According to mTASK, ordered Sr<sub>0.5</sub>Ca<sub>0.5</sub>O in R-3m has an electron effective mass m* of 0.55 m0.
At the PET-OMat-S (machine-learned potential) level, Ni<sub>3</sub>N (nickel nitride) in P-6m2 shows an E<sub>form</sub> of 0.2 eV/atom. When Ni3N (P6322) is measured, the formation enthalpy is 0.85 kJ/mol (298 K).
At the M06-2X level, ScInSe<sub>2</sub> in R-3m shows a calculated energy gap of 2.4 eV.
At the PBEsol level, Ru<sub>3</sub>Rh in Pm-3m shows a N(E) within ~0.4 eV of E<sub>F</sub> of 1.029 states/eV per atom, an arithmetic mean of the Voigt and Reuss shear moduli of 217.4 GPa, a VRH Young's modulus of 536.2 GPa, a highest zone-center phonon frequency of the computed cell of 187.8 cm^-1, an enthalpy of mixing ΔH<sub>mix</sub> with respect to pure Fm-3m rhodium and Fm-3m ruthenium of -11.69 meV atom⁻¹ and a polycrystalline Poisson's ratio ν (Hill average) of 0.233.
At the r2SCAN level, BaYAuTe<sub>3</sub> in Cmcm shows an E<sub>form</sub> of -1.5 eV/atom.
At the r2SCAN level, Ca<sub>2</sub>Br<sub>3</sub>F in Pn-3m shows a mass density of 3.509 g cm⁻³, an average nearest-neighbor distance ⟨d<sub>NN</sub>⟩ of 2.964 Å, an a-axis length of 6.845 Å, an average bond length from F to its 4 closest atoms of 2.964 Å and an average bond length from Br to its 4 closest atoms of 2.964 Å.
At the PBEsol+D3(BJ) level, CsLiCdSe<sub>2</sub> in I-4m2 shows a calculated E<sub>g</sub>^dir of 1.818 eV.
According to PBEsol, Cd4BeSeTe4 in I-4m2 has a θ<sub>D</sub> from the mean sound velocity of 183.0 K.
According to PBEsol+U, CaEu<sub>2</sub>Zn<sub>2</sub>Ga in I4mm has a net magnetization of 2.4 Bohr magnetons per atom.
At the PET-OMat-S (machine-learned potential) level, TiV<sub>2</sub>MoO<sub>6</sub> in R3 (-2.4% biaxial strain parallel to (11-20)) shows a cell volume per atom of 11 Å³/atom.
At the r2SCAN level, SrCaPt<sub>2</sub>Mg in Imm2 shows a lowest optical-branch frequency at the BZ center (negative for an imaginary mode) of 81.78 cm^-1.
According to PBEsol, ilmenite-type ZnSiO3 in R-3 (at 2.5 GPa) has a cell volume per atom of 9 Å³/atom. In the lab, ZnSiO3 (C2/c) at ambient pressure shows a volume of 11.05 Å³/atom (diffraction).